crystal & symmetry & case & theory & result & experiment \\
\hline
calcium chloride (CaCl2) & Pbca, no. 61 & - & r²SCAN & mean atomic volume 25.1 Å³ per atom & CaCl2 (Pnnm): volume 28.09 Å³/atom (diffraction) \\
Pd1 Pt1 Rh1 Zr1 & Pmmm, no. 47 & - & r²SCAN & 4d orbital population per Zr atom (occupied states) 2.9; barycentre of the filled part of the Zr 4d band referenced to the Fermi energy -3.13 eV; 4d orbital population per Rh atom (occupied states) 8.3; barycentre of the filled part of the Rh 4d band referenced to the Fermi energy -2.31 eV; 4d orbital population per Pd atom (occupied states) 9.2; barycentre of the filled part of the Pd 4d band referenced to the Fermi energy -3.31 eV & - \\
Ba1 S1 Se2 Ti1 & P4/mmm, no. 123 & - & r²SCAN+rVV10 & incompressibility 72 GPa & - \\
Nb1 Ni1 Sb1 & Pnma, no. 62 & - & r²SCAN & DOS at E_F with SOC 0.11 per eV per atom & - \\
Bi1 Cu1 La2 S5 & Pnma, no. 62 & - & r²SCAN & hole effective mass along [100] 2.2 m_e; hole effective mass along b 2.5 m_e; hole effective mass along [001] 3.5 m_e & - \\
Ni4 Pd1 Se8 & C2/m, no. 12 & - & r²SCAN & 11 component of the elastic stiffness tensor in Voigt notation 53.1 GPa; 12 component of the elastic stiffness tensor in Voigt notation 37.2 GPa; 13 component of the elastic stiffness tensor in Voigt notation 37.7 GPa; 22 component of the elastic stiffness tensor in Voigt notation 139 GPa; 23 component of the elastic stiffness tensor in Voigt notation 55.9 GPa; 33 component of the elastic stiffness tensor in Voigt notation 134 GPa & - \\
Fe1 Mn1 Ni1 S3 & P21/m, no. 11 & - & r²SCAN+rVV10 & mean atomic volume 17.3 Å³ per atom & - \\
As2 Ca1 Fe1 O10 Zn1 & P-1, no. 2 & - & r²SCAN+U & 11 component of the elastic stiffness tensor in Voigt notation 157 GPa; 12 component of the elastic stiffness tensor in Voigt notation 52.5 GPa; 13 component of the elastic stiffness tensor in Voigt notation 49.7 GPa; 22 component of the elastic stiffness tensor in Voigt notation 154 GPa; 23 component of the elastic stiffness tensor in Voigt notation 47.3 GPa; 33 component of the elastic stiffness tensor in Voigt notation 72.6 GPa & - \\
Ni1 Sc2 Zn1 & P4/mmm, no. 123 & - & r²SCAN & imaginary part of the interband dielectric function at 0.5 eV 61; imaginary part of the interband dielectric function at 0.75 eV 20; imaginary part of the interband dielectric function at 1 eV 18; imaginary part of the interband dielectric function at 1.25 eV 13; imaginary part of the interband dielectric function at 1.5 eV 8.4; imaginary part of the interband dielectric function at 2 eV 11 & - \\
As1 In1 Sr1 & P3m1, no. 156 & - & r²SCAN + spin-orbit coupling & r²SCAN bandgap including SOC 0.56 eV & - \\
Ag1 Pd1 Sc1 Y1 & P4mm, no. 99 & - & r²SCAN & average net Bader charge per Y atom 1.60 e; average net Bader charge per Sc atom 1.57 e; average net Bader charge per Pd atom -1.75 e; average net Bader charge per Ag atom -1.42 e & - \\
C16H12Cl4N2 & P21/c, no. 14 & - & r²SCAN+rVV10 & average net Bader charge per C atom 0.11 e; average net Bader charge per H atom 0.07 e; average net Bader charge per N atom -0.82 e; average net Bader charge per Cl atom -0.22 e & - \\
Ca1 Fe2 O24 P6 Sb2 & R-3, no. 148 & Sb-121 Mossbauer data & r²SCAN & δ_IS (Sb, rel. to InSb) 9.49 mm/s; eQV_zz(Sb) -0.34 mm/s; EFG V_zz (Sb) 0.77 ×10²¹ V/m²; asymmetry parameter of the electric field gradient at Sb 0.00 & - \\
As4 Co4 Hf1 Ti2 & Pm, no. 6 & - & r²SCAN & calculated electronic band gap E_g with SOC included 0.00 eV & - \\
BaPt2Sn2 & P4/nmm & - & r²SCAN & reflectance (λ = 450 nm) 44 %; reflectance (λ = 550 nm) 61 %; reflectance (λ = 633 nm) 67 %; reflectance (λ = 650 nm) 67 % & - \\
palladium tetrachloride (PdCl4) & C2/c, no. 15 & - & r²SCAN+rVV10 shifted to the HSE06 gap & RI at 589 nm (vibration direction 20° from a) 3.39; refractive index n along [010] at λ = 589 nm 3.61; n at 589 nm along the indicatrix axis 14° from the crystallographic c axis 4.14 & - \\